DFT results

CdMn$_{3}$S$_{4}$ (space group P$\bar{3}$m1), 1.5 GPa; PBE; lattice constant a: 3.637 Å; lattice constant c: 12.17 Å; density: 4.830 g/cm³; mean distance to the nearest neighbour: 2.574 Å; mean distance from the S site to its 6 nearest neighbours: 2.594 Å
Pt$_{2}$NiCd (space group C2/m), +1% (010) biaxial strain; LDA; lattice constant a: 9.147 Å; lattice constant b: 2.744 Å; lattice constant c: 4.762 Å; density: 15.96 g/cm³; mean distance to the nearest neighbour: 2.665 Å; shortest distance from Pt to its first shell of neighbours: 2.639 Å
Ta2O5 (space group Pmmn), -1.5% uniaxial strain along [010]; PBE; lattice constant a: 3.897 Å; lattice constant b: 12.93 Å; lattice constant c: 3.917 Å; density: 7.434 g/cm³; mean distance to the nearest neighbour: 1.913 Å; shortest distance from Ta to its first shell of neighbours: 1.867 Å [observed: unstrained Ta2O5 (phase not stated): density = 8.2 g/cm³ (printed as specific gravity)]
TiNbMoSi$_{6}$ (space group P2), +0.75% (001) biaxial strain; r2SCAN; lattice constant a: 4.743 Å; lattice constant b: 6.555 Å; lattice constant c: 4.716 Å; density: 5.300 g/cm³; mean distance to the nearest neighbour: 2.550 Å; shortest distance from Ti to its first shell of neighbours: 2.577 Å
Ge$_{2}$Bi$_{2}$Te$_{5}$ (space group R3m); rev-vdW-DF2; lattice constant a: 4.288 Å; lattice constant c: 54.00 Å; density: 6.960 g/cm³; mean distance to the nearest neighbour: 2.990 Å [observed: Ge2Bi2Te5 (trigonal, P-3m1): density = 7.244 g/cm³ (calculated from lattice parameters)]
CoAg (space group R$\bar{3}$m), +1.5% uniaxial deformation along [0001]; PBEsol; lattice constant a: 2.662 Å; lattice constant c: 13.52 Å; density: 10.02 g/cm³; mean distance to the nearest neighbour: 2.662 Å; shortest distance from Ag to its first shell of neighbours: 2.662 Å; longest distance from Ag to its first shell of neighbours: 2.728 Å
Ti$_{3}$Mo$_{5}$CN$_{7}$ (space group Cm), +3.6% (010) biaxial strain; PBE; lattice constant a: 10.29 Å; lattice constant b: 5.618 Å; lattice constant c: 5.820 Å; density: 7.240 g/cm³; mean distance to the nearest neighbour: 2.184 Å; shortest distance from Ti to its first shell of neighbours: 2.148 Å
gray selenium (Se), +1% (11$\bar{2}$0) biaxial strain; PBE+D3(BJ); lattice constant a: 4.080 Å; lattice constant c: 5.187 Å; density: 5.313 g/cm³; mean distance to the nearest neighbour: 2.445 Å; shortest distance from Se to its first shell of neighbours: 2.444 Å; longest distance from Se to its first shell of neighbours: 2.449 Å [observed: unstrained Se (gray, P3121): a = 4.36, c = 4.95 Å (298 K); unstrained Se (hexagonal chains, P3121): density = 4.81 g/cm³ (298 K)]
Ta$_{2}$W$_{3}$Ge$_{2}$Si$_{8}$ (space group Fmm2); r2SCAN; lattice constant a: 4.609 Å; lattice constant b: 23.04 Å; lattice constant c: 7.995 Å; density: 10.04 g/cm³; mean distance to the nearest neighbour: 2.638 Å; shortest distance from Ta to its first shell of neighbours: 2.641 Å
1H-CaAlSi, +0.5% (0001) biaxial strain; PBE; lattice constant a: 4.226 Å; lattice constant c: 4.361 Å; density: 2.342 g/cm³; mean distance to the nearest neighbour: 2.717 Å; shortest distance from Ca to its first shell of neighbours: 3.272 Å; longest distance from Ca to its first shell of neighbours: 3.272 Å [observed: unstrained CaAlSi (hexagonal 1H, flat AlSi planes, P-6m2): a = 4.196, c = 4.414 Å (single crystal, synchrotron x-ray and neutron diffraction)]
SrHgF$_{3}$ (space group R3c); PBEsol; lattice constant a: 6.315 Å; lattice constant c: 16.31 Å; density: 6.106 g/cm³; mean distance to the nearest neighbour: 2.424 Å
2H-NbSe$_{2}$, +1% (0001) biaxial strain; r2SCAN+D3(BJ); lattice constant a: 3.495 Å; lattice constant c: 12.48 Å; density: 6.310 g/cm³; mean distance to the nearest neighbour: 2.604 Å; shortest distance from Se to its first shell of neighbours: 2.604 Å; longest distance from Se to its first shell of neighbours: 2.604 Å [observed: unstrained NbSe2 (2H, P63/mmc): a = 3.45 Å, density = 6.3 g/cm³]
MgZnSi2O6 (space group R3), -1.2% uniaxial strain along [11-20]; PBEsol; lattice constant a: 4.752 Å; lattice constant c: 13.73 Å; density: 4.526 g/cm³; mean distance to the nearest neighbour: 1.810 Å; shortest distance from Mg to its first shell of neighbours: 1.994 Å; longest distance from Mg to its first shell of neighbours: 2.193 Å
Al$_{3}$NSb$_{2}$ (space group P3m1); PBE; lattice constant a: 3.974 Å; lattice constant c: 10.07 Å; density: 4.081 g/cm³; mean distance to the nearest neighbour: 2.309 Å; shortest distance from N to its first shell of neighbours: 1.873 Å; longest distance from N to its first shell of neighbours: 1.873 Å
Ba$_{2}$SbVO$_{6}$ (space group P4/mmm), nonmagnetic calculation; PBE; lattice constant a: 4.138 Å; lattice constant c: 8.246 Å; density: 6.388 g/cm³; mean distance to the nearest neighbour: 2.174 Å
ZnBi2O6 (space group Pmn21), +2.4% uniaxial strain along [010]; PBE; lattice constant a: 7.975 Å; lattice constant b: 5.988 Å; lattice constant c: 5.368 Å; density: 7.505 g/cm³; mean distance to the nearest neighbour: 2.092 Å; shortest distance from Bi to its first shell of neighbours: 2.118 Å